DFT results

Formula	Symmetry	Method	Remark	Result	expt.
BiRuO4	No. 63	DFT (r2SCAN)	-	magnetization M 0.0 Bohr magnetons per atom	-
BiPdSbO6	P312	DFT (r2SCAN)	-	elastic constant C11 270 GPa; elastic constant C12 135 GPa; elastic constant C13 109 GPa; elastic constant C33 170 GPa; elastic constant C44 73.9 GPa; elastic constant C15 17.2 GPa	-
Ba3Ti3O6(BO3)2	No. 189	DFT (r2SCAN)	-	atomic volume 13 A^3/atom	volume = 13.03 Å³/atom (diffraction)
RbPaS3	No. 221	r²SCAN+rVV10	has imaginary modes	min. phonon freq. (imag. as negative) -30 1/cm; upper limit of the phonon spectrum 443 1/cm; highest Γ-point LO phonon wavenumber 415 1/cm	-